compound & symmetry & case & theory & remark & result & observed \\
\hline
gallium monosulfide & R-3m & - & HSE06+D3(BJ) & - & calculated smallest valence-to-conduction band gap at the same k-point 2.622 eV & GaS (3-layer polytype, R-3m): band gap = 2.55 eV (film, room-temperature photoluminescence) \\
B2PAs & P-4m2 & under biaxial strain of +1.5% in the (100) plane & DFT-HSE06 & - & calculated smallest valence-to-conduction band gap at the same k-point 1.871 eV; elastic strain energy 7.164 meV atom⁻¹; mean biaxial stress (tension positive) 5.948 GPa & - \\
zinc-blende cadmium(II) selenide & F-43m & under biaxial strain of -1.5% in the (111) plane & MS2 & - & calculated smallest valence-to-conduction band gap at the same k-point 0.874 eV & unstrained CdSe (zincblende, F-43m): band gap = 1.7 eV (300 K) \\
vacancy-ordered double perovskite rubidium hexachlorostannate(IV) & Fm-3m & - & RS-DDH & - & calculated smallest valence-to-conduction band gap at the same k-point 5.484 eV & optical gap = 4.42 eV (powder, diffuse reflectance) \\
LaRbSe2 & P-3m1 & - & evGW@r2SCAN & - & calculated smallest valence-to-conduction band gap at the same k-point 4.541 eV & - \\
AlNaSbH & R3m & - & DFT-PBEsol & - & calculated smallest valence-to-conduction band gap at the same k-point 2.081 eV & - \\
MgLiBN2 & I-4m2 & - & HSEsol & - & calculated smallest valence-to-conduction band gap at the same k-point 4.561 eV & - \\
Mn2La2O3Te2 & Immm & - & DFT-r2SCAN & - & calculated smallest valence-to-conduction band gap at the same k-point 1.403 eV & - \\
PdLaSb & F-43m & same cell size and shape as ErPdSb & DFT-PBEsol & - & calculated smallest valence-to-conduction band gap at the same k-point 1.004 eV & - \\
LiKSO4 & I-4 & on the lattice of LiAgSO4 & PBEsol+D3 & - & calculated smallest valence-to-conduction band gap at the same k-point 6.025 eV & - \\
MgHg3ZnTe5 & R3m & +2.4% uniaxial strain along [11-20], other dimensions held & DFT-PBEsol & doubtful: the gap is so narrow that the bands may be crossed or inverted & calculated smallest valence-to-conduction band gap at the same k-point 0.065 eV & - \\
SrSn4Se2S3 & Immm & on the lattice of SrPb4Se2S3 & DFT-HSE06 & - & calculated smallest valence-to-conduction band gap at the same k-point 0.747 eV & - \\
Al5InAs4P2 & P3m1 & - & DFT-HSE06 & - & calculated smallest valence-to-conduction band gap at the same k-point 2.426 eV; harmonic average of the effective mass of holes over crystal directions 0.331 m₀ & - \\
Zn2Hg4S3Se3 & P3m1 & - & DFT-HSE06 & - & calculated smallest valence-to-conduction band gap at the same k-point 0.437 eV & - \\
Al2MgSe4 & I-42m & - & DFT-HSE06 & - & calculated smallest valence-to-conduction band gap at the same k-point 3.146 eV; Voigt–Reuss–Hill shear modulus 19.90 GPa; Young's modulus (Voigt–Reuss–Hill average) 51.02 GPa; c11 60.68 GPa; c12 44.67 GPa; c13 23.99 GPa & - \\
zirconium(IV) selenide & R-3m & - & HSEsol & - & calculated smallest valence-to-conduction band gap at the same k-point 1.788 eV & ZrSe2 (P-3m1): smallest direct gap = 1.61 eV \\
YSbV2O8 & I-4m2 & - & DFT-r2SCAN & - & calculated smallest valence-to-conduction band gap at the same k-point 2.712 eV & - \\
Cu2MgSiTe3Se & Cm & - & HISS+SOC & - & calculated smallest valence-to-conduction band gap at the same k-point 1.935 eV; harmonic average of the effective mass of holes over crystal directions 0.298 m₀; Voigt–Reuss–Hill shear modulus 23.99 GPa; Young's modulus (Voigt–Reuss–Hill average) 62.65 GPa; Hill-averaged Poisson ratio 0.306; longitudinal sound velocity v_l (polycrystalline) 4.115 km s⁻¹ & - \\
YLaLi2Te4 & P2/m & - & HISS & - & calculated smallest valence-to-conduction band gap at the same k-point 1.893 eV & - \\
Ti2Mg2SrO7 & Imm2 & -2% strain applied along the [100] axis & DFT-HSE06 & - & calculated smallest valence-to-conduction band gap at the same k-point 4.713 eV & - \\
double perovskite caesium silver antimony bromide & - & - & HSEsol & - & calculated smallest valence-to-conduction band gap at the same k-point 2.639 eV & - \\
InAl3S6 & Cm & under biaxial strain of +2% in the (001) plane & CAM-B3LYP & - & calculated smallest valence-to-conduction band gap at the same k-point 6.351 eV & - \\
KAsF4 & C2 & +0.75% biaxial strain in the (001) plane & HISS & - & calculated smallest valence-to-conduction band gap at the same k-point 7.162 eV & - \\
h-MgO & P63/mmc & - & GLLB-SC & - & calculated smallest valence-to-conduction band gap at the same k-point 6.760 eV & MgO (NaCl type, Fm-3m): band gap = 8.0 eV \\
ZnCdH2O2F2 & Pm & - & PBEsol+D3(BJ) & - & calculated smallest valence-to-conduction band gap at the same k-point 2.165 eV & - \\
CdLuCsBr6 & P312 & - & DFT-HSE06 & - & calculated smallest valence-to-conduction band gap at the same k-point 4.601 eV & - \\
PNO & I212121 & - & DFT-HSE06 & - & calculated smallest valence-to-conduction band gap at the same k-point 7.247 eV & - \\
MoCs2O2S2 & C2/c & under biaxial strain of -3.6% in the (001) plane & DFT-HSE06 & - & calculated smallest valence-to-conduction band gap at the same k-point 3.285 eV & - \\
AgBa2As & Fm-3m & - & WC & - & calculated smallest valence-to-conduction band gap at the same k-point 0.487 eV & - \\
CuNa2KO2 & I4/mmm & - & DFT-HSE06 & - & calculated smallest valence-to-conduction band gap at the same k-point 3.845 eV & - \\
InScAl3N5 & R3m & +2.4% uniaxial strain along [0001] & HSE12 & - & calculated smallest valence-to-conduction band gap at the same k-point 2.911 eV; elastic strain energy 7.581 meV atom⁻¹; uniaxial tensile stress (negative in compression) 8.398 GPa & - \\
InRbSe & Cmcm & -1% strain applied along the [010] axis & DFT-HSE06 & doubtful: the run may have ended in a false, metastable or unconverged electronic or spin state & calculated smallest valence-to-conduction band gap at the same k-point 0.451 eV; elastic strain energy 0.430 meV atom⁻¹; uniaxial tensile stress (negative in compression) -0.058 GPa & - \\